- GeSnTe2 (space group P4/mmm): GAM atomic volume 33 Å³/atom
- ordered IrGa0.2Al0.8 (space group P4/mmm, #123): PBEsol atomic volume 13 Å³/atom
- C16H4Cl4N4 (space group P-1, #2), +1% (001) biaxial strain: rVV10 atomic volume 12 Å³/atom; vs experiment: unstrained C16H4Cl4N4 (P-1): volume = 12.89 Å³/atom (296 K, diffraction)
- TaGe2 (space group P6222): PBEsol atomic volume 16 Å³/atom; vs experiment: volume = 15.79 Å³/atom (diffraction)
- Ga3Al2N4P (space group R3m, #160), +2.4% uniaxial deformation along [0001]: r2SCAN atomic volume 13 Å³/atom
- NiAg8 (space group I4/mmm, #139): EAM (force field) atomic volume 17 Å³/atom
- ilmenite nickel titanium oxide, R-3 ordering, 25% unlike pairs: PET-OMat-S (machine-learned potential) atomic volume 10 Å³/atom; vs experiment: NiTiO3 (R-3): volume = 10.08 Å³/atom (diffraction)
- Ga5AlP4As2 (space group Cm, #8): PET-OMat-S (machine-learned potential) atomic volume 22 Å³/atom
- Cs2Li2HfS4 (space group C222, #21): PET-MAD-S 1.6 (machine-learned potential) atomic volume 29 Å³/atom
- HgZn4S2Te3 (space group Cm): Stillinger-Weber (force field) atomic volume 26 Å³/atom
- BaSn2 (space group P6/mmm, #191): HSE06 atomic volume 36 Å³/atom; vs experiment: BaSn2 (P-3m1): volume = 34.65 Å³/atom (293 K, diffraction)
- C2H10N2OS3W (space group P21/c, #14): r2SCAN+D3(BJ) atomic volume 11 Å³/atom; vs experiment: volume = 11.75 Å³/atom (293 K, diffraction)